1. ordered CdSe0.25Te0.75 (P3m1, trigonal), +2% biaxial strain in the (0001) plane: r2SCAN+rVV10 calculated Eg 0.81 eV
2. AuCl (P42/ncm): rev-vdW-DF2 calculated Eg 1.73 eV
3. Cs2LiGaH4F2 (C2/m), +2% uniaxial strain along [001]: DFT (LDA) calculated Eg 2.24 eV
4. SrSnO2 (P4mm, tetragonal), on the lattice of BaSnO2: DFT (PBE) calculated Eg 1.30 eV
5. HgTe (Fm-3m, cubic), on the lattice of PbTe: DFT (PBE) calculated Eg 0.00 eV; vs measured: unstrained HgTe (F-43m): band gap = 0 eV (a semimetal, at an unstated temperature)
6. cuprite (Cu2O): GW (G0W0 from PBE) (remark: doubtful: the result may have an error that comes from the set-up or the analysis) calculated Eg 1.09 eV; vs measured: band gap = 2.06 eV (cuprite)
7. CdMnZnS3 (Imm2): SCAN calculated Eg 2.23 eV
8. Ba2AlTaO6 (P4/mmm), +2% biaxial strain in the (100) plane: HSE06@PBE calculated Eg 2.86 eV